Simulation summary

Within DFT (r2SCAN), W$_{5}$Mo$_{4}$ (No. 139) (-3% biaxial strain in the (100) plane) is found to have a volume of 15.2 A^3/atom.

CuAuZnGeS4 (I-4) was studied in hybrid DFT (HSE06), where its volume equals 20.1 A^3/atom.

In experiments on LiGaO2 (Pna21), the volume is 10.75 Å³/atom (diffraction). LiGaO2 (I-42d) was studied in OFR2, where its volume equals 10.7 A^3/atom.

InSi$_{2}$HS (No. 156) was studied in r²SCAN+rVV10, where its volume equals 20.8 A^3/atom.

ordered Al$_{0.4}$In$_{0.6}$P$_{0.8}$Sb$_{0.2}$ (No. 160) was studied in DFT (r2SCAN), where its volume equals 25.2 A^3/atom.

Within r²SCAN+rVV10, MoBr$_{6}$ (No. 148) (at 8 GPa) is found to have a volume of 23.2 A^3/atom.

Measurements on NiSnF6 (R-3) at ambient pressure find a volume of 13.18 Å³/atom (diffraction). NiSnF$_{6}$ (No. 148) (at 5 GPa) was studied in MS-PBEl, where its volume equals 12.3 A^3/atom.

Within vdW-DF-C09, Ta$_{2}$W$_{2}$Mo (No. 12) is found to have a volume of 16.4 A^3/atom.

NbTiSb (No. 129) was studied in HSE12s, where its volume equals 18.6 A^3/atom.

Within PET-OMat-S (machine-learned potential), NbV$_{2}$Au$_{9}$ (No. 164) is found to have a volume of 17.8 A^3/atom.

MgLaAgAu (R3m) was studied in PET-MAD-S 1.6 (machine-learned potential), where its volume equals 23.5 A^3/atom.

L12 CoPd$_{3}$ was studied in DFT (PBEsol), where its volume equals 13.7 A^3/atom.

Experiment gives CrS (P63/mmc) a volume of 14.81 Å³/atom (diffraction). Within BEEF-vdW, chromium(II) sulfide (No. 194) (remark: not the ground state) is found to have a volume of 16.4 A^3/atom.

KAgC$_{2}$ (No. 131) was studied in DFT (r2SCAN), where its volume equals 24.7 A^3/atom.

Experimentally, ZnAl2Se4 (I-4) has a volume of 23.58 Å³/atom (diffraction). Within PET-OMat-S (machine-learned potential), zinc aluminum selenide (No. 111) is found to have a volume of 24.6 A^3/atom.

LiBrF$_{4}$ (No. 82) was studied in rev-vdW-DF2, where its volume equals 15.2 A^3/atom.